Simulation summary

Ta3Mo [P4/mmm], -2.25% biaxial strain in the (001) plane, other dimensions held / LDA / density of states within about 0.2 eV of the Fermi level: 1.027 states/eV per atom / energy relative to the unstrained cell: 29.68 meV/atom / mean in-plane stress, positive in tension: -13.14 GPa
orthorhombic SiS2 [Ibam, #72], +2.4% biaxial strain in the (001) plane, other dimensions held / r2SCAN+D4 / electron effective mass: 0.88 electron masses
hexagonal BaTiO3, -2% uniaxial strain along [1-100] / r2SCAN / volume: 13.1 Å³ per atom; vs experiment: unstrained BaTiO3 (P63/mmc): volume = 13.21 Å³/atom (296 K, diffraction)
delafossite CuInO2 [R-3m, #166], -3% uniaxial strain along [0001], other dimensions held / PET-OMat-S+D3(BJ) (machine-learned potential) (remark: without LO-TO splitting) / highest zone-center phonon: 702 cm⁻¹; vs experiment: unstrained CuInO2 (3-layer polytype, R-3m): highest zone-centre phonon = 678 cm⁻¹ (powder, Raman)
Ca2SnO4 [Pbam, #55], -1.5% uniaxial strain along [001], other dimensions held / HSE06@PBE / computed band gap: 4.42 eV; vs experiment: unstrained Ca2SnO4 (Pbam): band gap = 5.05 eV
ordered CdS0.5Se0.5 [P-4m2, #115], +3.6% shear strain between [100] and [001] / PBE0@PBE / computed band gap: 2.31 eV
InS, two-dimensional crystal / PBEsol / ionization energy: 6.42 eV
half-Heusler YNiSb / GW (G₀W₀@PBE) / computed band gap: 0.86 eV